Crystal, Symmetry, System, Method, Remark, Result, observed
Ag8CeTe6, #148, -, r2SCAN+rVV10, -, volume 26 A^3/atom, -
Bi2O6Sr, #162, -, G0W0 with spin-orbit coupling, -, calculated bandgap energy 3.1 eV, optical gap 2.0 eV (diffuse reflectance)
BiO2Rb, #15, -, AFQMC on cohesion (with the RPA's size correction), -, AFQMC cohesive energy 3.679 eV/atom; correlation fraction of the cohesive energy (E_coh^corr/E_coh) 59 %, -
TiP-type AsHf, -, -, r2SCAN+rVV10, -, volumetric mass density 10.78 g cm⁻³; ΔE vs. competing phases -189 meV per atom; cohesive energy 6.09 eV/atom; N(EF) 0.28 per eV per atom, -
Pr2S8Si2Sn, #9, -, G0W0 from HSE06, 4f levels left out, lowest direct HSE06+G0W0 bandgap 3.60 eV; excess of the smallest direct quasiparticle bandgap over the fundamental one in one-shot GW from HSE06 0.00 eV, -
B4CeCo4, #137, -, r²SCAN, -, formation enthalpy -0.4 eV/atom, -
CsCl-type MnZn, -, -, r²SCAN, -, volume 14 A^3/atom, volume 14.47 Å³/atom (diffraction)
CGaMn3, #221, -, r²SCAN, -, largest local moment 3.09 Bohr magnetons; spontaneous magnetization 0.00 T; spin polarization ratio at the Fermi energy (absolute value) 0.00 %; energy of the lowest non-ferromagnetic order relative to the ferromagnetic state -16 meV per magnetic atom, "ordered moment 1.8 μB (for Mn, neutron diffraction), saturation moment per atom 0.852 μB (cubic perovskite, ferromagnetic cubic phase)"
ClNSi, #29, -, diffusion Monte Carlo on cohesion (with LDA's fixed nodes), -, diffusion Monte Carlo cohesive energy 5.01 eV/atom, -
LaNi4Si, Cmmm, -, r²SCAN, -, volumetric mass density 7.84 g cm⁻³; ΔE vs. competing phases -16 meV per atom; N(EF) 0.64 per eV per atom, -
Sc4HfN4, I4/m, -, r²SCAN, -, volumetric mass density 5.97 g cm⁻³; ΔE vs. competing phases 58 meV per atom; cohesive energy 6.52 eV/atom; N(EF) 0.26 per eV per atom, -
AsIn4P3, #38, -, a fit to the RPA's screening (on r2SCAN's bands), -, range-separation parameter 1.18 Å⁻¹, -
Al13Mn2, #2, -, r²SCAN, -, magnetization M 0.0 Bohr magnetons per atom, -
In7Te(210) slab, #225, -, r2SCAN+rVV10, -, surface formation energy 0.4 J/m², -
Hg2CdTeSe2, Cmc21, -, r2SCAN+rVV10, -, B0 49 GPa, -
B3Mn5, #140, "u: 6.7, j: 0.91, double counting: fixed, bands: pbesol, kelvin: 600", "PBEsol+DMFT at 600 K with U = 6.7 eV, J = 0.91 eV and a fixed double counting, paramagnetic", -, DMFT gap in the paramagnetic phase 0.0 eV; largest dynamically screened local magnetic moment along a single axis in the paramagnetic phase (DMFT) 1.77 Bohr magnetons; largest single-axis instantaneous local moment from dynamical mean-field theory 2.59 Bohr magnetons, -
FeCoBe2, P4/mmm, -, "PBEsol+DMFT at 600 K with a fixed double counting, paramagnetic", -, DMFT gap in the paramagnetic phase 0.0 eV; DMFT mass enhancement 3.29; electronic specific heat coefficient γ per formula unit from dynamical mean-field theory 38.2 mJ/(mol K²); largest single-axis instantaneous local moment from dynamical mean-field theory 2.15 Bohr magnetons; largest dynamically screened local magnetic moment along a single axis in the paramagnetic phase (DMFT) 1.56 Bohr magnetons, -
NaPSr, #189, -, the RPA on formation and cohesion (on r2SCAN's orbitals), -, cohesive energy in the random-phase approximation 2.94 eV/atom; E_f (RPA) -0.98 eV/atom, -
Mg5SSe4, #71, -, HSE, -, calculated smallest direct gap 2.69 eV; calculated band gap with SOC 2.64 eV, -
InPt5Si(113) slab, #123, -, r²SCAN, -, surface formation energy 1.7 J/m², -
NTiV2, #129, -, r²SCAN, -, volume 12 A^3/atom, -
calcium ferrite-type CaAl2O4, Pnma, -, HSE, -, calculated bandgap energy 6.8 eV, -
Na3BiO4, P2/c, "gap: HSE06, wavelength: 589, thickness: 500", r2SCAN with independent particles and HSE06's gap, -, variation of the optical absorption onset with polarisation 0.21 eV; α(589 nm) 0.00 per μm; maximum theoretical power conversion efficiency (PCE) of a solar absorber layer 500 nm thick 6.1 %; ion-clamped dielectric constant within the independent-particle approximation (IPA) 3.67, -
B2Ba3O12Ti3, #157, non-spin-polarized, r²SCAN, -, shear modulus 48.3 GPa; modulus of elasticity in tension 128 GPa, -